When the cubic AlAs(100)/tetragonal Rb2HgO2(001) heterojunction is calculated with r2SCAN+rVV10 with HSE06 band edges, the barrier height for holes going from the film to the substrate is 2.94 eV and the barrier height for electrons going from the substrate to the film is 1.52 eV.
When the MgS0.625Te0.375–MgS0.5Se0.5 heterointerface, (001) orientation, at the in-plane lattice constant of InP is calculated with HSE06+SOC, the barrier height for electrons going from the first layer to the second layer is -0.118 eV, the barrier height for holes going from the first layer to the second layer is 1.17 eV, the calculated Eg(first layer) is 2.73 eV and the calculated Eg(second layer) is 3.79 eV.
When P4/nmm BiOI(001) on P4/nmm PbClF(001) is calculated with r2SCAN+rVV10 with HSE06 band edges, the barrier height for holes going from the film to the substrate is 0.955 eV and the barrier height for electrons going from the substrate to the film is -1.32 eV.
When In0.1875Al0.5Ga0.3125N/GaN on In0.1875Al0.8125N(0001) is calculated with HSE06+SOC, the barrier height for electrons going from the first layer to the second layer is -0.0194 eV, the calculated Eg(first layer) is 3.37 eV and the calculated Eg(second layer) is 3.22 eV.
When the β-PbF2(111)/tetragonal ThOTe(001) heterojunction is calculated with r2SCAN+rVV10 with HSE06 band edges, the barrier height for holes going from the film to the substrate is -3.11 eV and the barrier height for electrons going from the substrate to the film is 1.78 eV.
We ran r2SCAN+rVV10 on a film of hexagonal Ru7B3(11-20) on β-BeO2H2(001) (remark: this method failed a lab check: work of separation) and found that its ideal work of separation (W_sep) is 0.804 J/m^2.
When TlLaF4 [P4/mmm] is calculated with DFT-r2SCAN, the ρ_calc is 6.30 g/cm3, the decomposition energy (negative if stable) is 40 meV/atom and the cohesive energy is 5.18 eV/atom.
When the 2D heterostructure SiH/GeS is calculated with r2SCAN+rVV10 with HSE06 band edges (remark: this method failed a lab check: barrier for holes), the barrier height for holes going from the bottom layer to the top layer is 0.0696 eV.
When a film of orthorhombic Rb2S5(001) on tetragonal SnO2(100), coincidence cell 2 is calculated with r2SCAN+rVV10, the ideal work of separation (W_sep) is 0.413 J/m^2, the closest atomic contact across the interface is 2.68 Å and the potential step due to the interface dipole is -1.61 eV.
When Y2Ge2O7 [P21/c] is calculated with DFT-r2SCAN, the volume per atom is 14 Å3/atom. Experiment gives Y2Ge2O7 (P43212) a volume of 13.01 Å³/atom (295 K, diffraction).
When a film of tetragonal CrO2(100) on hexagonal CdSe(10-10) is calculated with r2SCAN+rVV10, the closest atomic contact across the interface is 2.31 Å and the potential step due to the interface dipole is 0.497 eV.
When a film of hexagonal Ti2AlC(0001) on cubic CuI(110) is calculated with r2SCAN+rVV10, the closest atomic contact across the interface is 2.52 Å and the potential step due to the interface dipole is 0.971 eV.
When the 2D heterostructure GaS/HfNBr is calculated with HSE06 with r2SCAN's spin-orbit shift, the calculated Eg(bottom layer) is 2.97 eV and the calculated Eg(top layer) is 3.30 eV.
We ran DFT-r2SCAN on Nb4O5 [Cmmm] and found that its net magnetization is 0.0 μB per atom.
We ran r2SCAN+rVV10 on a film of 1T-PtTe2(0001) on orthorhombic Ag2BaSnS4(010) and found that its closest atomic contact across the interface is 3.31 Å and its potential step due to the interface dipole is -0.188 eV.
We ran r2SCAN+rVV10 with HSE06 band edges on the hexagonal ZnO(0001)A/trigonal Ho2O2Se(0001) heterojunction (remark: 4f levels left out) and found that its barrier height for holes going from the film to the substrate is -1.37 eV and its barrier height for electrons going from the substrate to the film is -1.81 eV.
We ran r2SCAN+rVV10 on P-3m1 Cs2PtC2(11-20) on C2/c Nb2O5(111) and found that its ideal work of separation (W_sep) is 0.727 J/m^2, its closest atomic contact across the interface is 2.46 Å and its potential step due to the interface dipole is -2.24 eV.
When F-43m LiAlSi(100) on Pm-3m BaSnO3(100), fit 2 is calculated with r2SCAN+rVV10, the ideal work of separation (W_sep) is 3.14 J/m^2, the closest atomic contact across the interface is 1.62 Å and the potential step due to the interface dipole is 1.25 eV.
When the orthorhombic SrZrO3(010)/cubic KZnF3(100) heterojunction is calculated with r2SCAN+rVV10 with HSE06 band edges, the barrier height for holes going from the film to the substrate is 1.75 eV and the barrier height for electrons going from the substrate to the film is 0.681 eV.
When GaN covered by Hf0.8Al0.2O1.16N0.5 is calculated with dielectric-dependent PBE0 (remark: a learned potential made the glass), the calculated band-gap energy of the gate insulator is 4.32 eV.
We ran r2SCAN+rVV10 with HSE06 band edges on Fm-3m CaF2(111) on Fm-3m Na2O(111) and found that its barrier height for holes going from the film to the substrate is -4.04 eV and its barrier height for electrons going from the substrate to the film is 1.86 eV.
When Fd-3m Mg2GeO4(110) on Pnma Bi2S3(100) is calculated with r2SCAN+rVV10 with HSE06 band edges, the barrier height for holes going from the film to the substrate is -2.01 eV and the barrier height for electrons going from the substrate to the film is 1.61 eV.
We ran r2SCAN+rVV10 with HSE06 band edges on the rhombohedral KTbS2(10-14)/cubic SiGe(110) heterojunction (remark: 4f levels left out) and found that its barrier height for holes going from the film to the substrate is -1.83 eV and its barrier height for electrons going from the substrate to the film is 0.303 eV.
When F-43m ZnTe(110) on Immm LiC(011) is calculated with r2SCAN+rVV10, the ideal work of separation (W_sep) is 0.313 J/m^2, the closest atomic contact across the interface is 2.01 Å and the potential step due to the interface dipole is 1.34 eV.
When Pnma PtSi(011) on R3m GeTe(11-20) is calculated with r2SCAN+rVV10, the closest atomic contact across the interface is 2.46 Å and the potential step due to the interface dipole is 0.533 eV.
We ran DFT-r2SCAN on Si(001) contacted by PtSi, with P segregated at the interface and found that its areal energy density of the interface is 0.615 J/m^2.
When the hexagonal BN(0001)/tetragonal CuAlS2(101) heterojunction is calculated with r2SCAN+rVV10 with HSE06 band edges, the barrier height for holes going from the film to the substrate is -0.310 eV and the barrier height for electrons going from the substrate to the film is 2.07 eV.
We ran r2SCAN+rVV10 with HSE06 band edges on the tetragonal ZnP2(001)/cubic PbSe(100) heterojunction and found that its barrier height for holes going from the film to the substrate is -0.199 eV and its barrier height for electrons going from the substrate to the film is 1.61 eV.
When Fm-3m Cs2TeBr6(100) on Pm-3m SrTiO3(100) is calculated with r2SCAN+rVV10 with HSE06 band edges, the barrier height for holes going from the film to the substrate is 2.08 eV and the barrier height for electrons going from the substrate to the film is 1.18 eV.
We ran r2SCAN+rVV10 on a film of hexagonal Ti5Si3(10-10) on eulytite-type Bi4Ge3O12(110) and found that its closest atomic contact across the interface is 1.82 Å and its potential step due to the interface dipole is -0.473 eV.
When a film of cubic TiN(100) on hexagonal Si3N4(10-10) is calculated with r2SCAN+rVV10 (remark: this method failed a lab check: work of separation), the ideal work of separation (W_sep) is 2.38 J/m^2.
We ran DFT-r2SCAN on Ni4Ga3Ge [R3] and found that its bulk modulus B is 164 GPa.